First-principles data

BaZrSe2 (space group P63/mmc); r²SCAN; formation energy -1.65 eV/atom
Ca4IrRhAg2N2 (space group I4/mmm); SOGGA11; formation energy -0.42 eV/atom
Sn3Si2Ge (space group Imm2), -1.5% biaxial strain in the (001) plane, other dimensions held; LDA; energy relative to the unstrained cell 5.722 meV/atom; mean in-plane stress, positive in tension -2.400 GPa
NaAlSe2 (space group I-42d); evGW@r²SCAN; calculated band gap 4.86 eV
Sr2Cu2CdO2Se2 (space group I4/mmm); MACE-MPA-0 (machine-learned potential); lowest optical phonon at the zone centre (negative if imaginary) -36.15 cm⁻¹
Rb2HgZnF6 (space group Fm-3m); PET-MAD-S 1.6 (machine-learned potential); volume 16.0 Å³/atom
CaThI2Br4 (space group C2); HSE06+D3(BJ); shear modulus (Hill average) 10.30 GPa; Young's modulus (Hill average) 25.90 GPa; highest zone-centre vibration of the computed cell 215.3 cm⁻¹; energy of mixing from CaThI6 and CaThBr6 in the C2/m structure -1.155 meV/atom; Poisson's ratio (Hill average) 0.257
ordered P2Se0.25S0.75 (space group Cm); r²SCAN+D3(BJ); hole mass (harmonic mean over directions) 0.276 m_e; highest zone-centre vibration of the computed cell 485.3 cm⁻¹; energy of mixing from P2Se and P2S in the P21/m structure 0.038 meV/atom
Hf3ZnAl2 (space group P4/mmm); r²SCAN; formation energy -0.32 eV/atom
MoCu (space group P21/m); r²SCAN; volume 13.6 Å³/atom
Zr3Co4Ge4 (space group Immm), -2.4% biaxial strain in the (001) plane; PET-OMat-S (machine-learned potential); volume 14.5 Å³/atom
AlB2-type ZrB2 (space group P6/mmm); PBEsol; volume 10.0 Å³/atom; vs measured: volume = 10.18 Å³/atom (diffraction)
In2GeO (space group I-42d); r²SCAN; lowest optical phonon at the zone centre (negative if imaginary) 51.50 cm⁻¹
Ga2ZnGeO6 (space group R3); r²SCAN+D3(BJ)-ATM; hole mass (harmonic mean over directions) 2.002 m_e
ZnAl2S4 (space group P-42m); HSE06; calculated smallest direct gap 4.117 eV
HfZrLiAg (space group P4mm); optB86b-vdW; formation energy -0.03 eV/atom
PNO (space group P32); r²SCAN0; calculated band gap 8.42 eV
Ba4AsSe2I (space group P2/m); HSE06; mean distance from the I site to its 6 nearest neighbours 3.530 Å
LaInO3 (space group P63/mmc), +2.4% biaxial strain in the (0001) plane; PBEsol (remark: without LO-TO splitting); highest zone-center phonon frequency 630 cm-1
Cs6OSe2 (space group P-3m1); r²SCAN+D3(BJ); mean electronic relative permittivity 4.002; long-wavelength refractive index (mean over directions) 2.000; birefringence (extraordinary less ordinary index) 0.015
Ca2Ti2SnSiO10 (space group C2), +1.5% biaxial strain in the (010) plane; rigid-ion Morse (force field); energy relative to the unstrained cell 2.901 meV/atom; mean in-plane stress, positive in tension 2.344 GPa
AgAlO2 (space group P63/mmc); DSH; calculated smallest direct gap 4.776 eV
Ti6AuPd (space group Pm-3); PBEsol; lowest optical phonon at the zone centre (negative if imaginary) 121.5 cm⁻¹; electron-phonon coupling constant λ 0.389; electrons' mean free path at 300 K 3.059 nm
VRu5 (space group Cmmm); HISS; density of states within about 0.2 eV of the Fermi level 0.711 states/eV per atom
stannite Cu2ZnSnSe4; r²SCAN (remark: without LO-TO splitting); highest zone-center phonon frequency 228 cm-1; vs measured: Cu2ZnSnSe4 (I-4): highest zone-centre phonon = 236 cm⁻¹ (powder, Raman)
Cs2LiOCl (space group P4/mmm); PBEsol (remark: doubtful); hole mass (harmonic mean over directions) 1.203 m_e
MgYScAl (space group F-43m); SevenNet-0 (machine-learned potential); shear modulus (Hill average) 22.33 GPa; Young's modulus (Hill average) 59.78 GPa; elastic constant C11 77.96 GPa; elastic constant C12 53.67 GPa; elastic constant C44 33.55 GPa; Poisson's ratio (Hill average) 0.339
ZrHf2O6 (space group Cm); PBEsol; hole mass (harmonic mean over directions) 2.939 m_e
LiInTe2 (space group P-3m1); LDA; volume 25.5 Å³/atom
LaCuAs (space group P63/mmc), on the lattice of LaAgAs; HSE06; calculated band gap 0.00 eV
Zr2TiCu (space group P4/mmm), +3% biaxial strain in the (100) plane; SevenNet-0 (machine-learned potential); energy relative to the unstrained cell 7.917 meV/atom; mean in-plane stress, positive in tension 2.356 GPa
Ge3Si (space group R-3m); HISS+SOC; calculated smallest direct gap 1.301 eV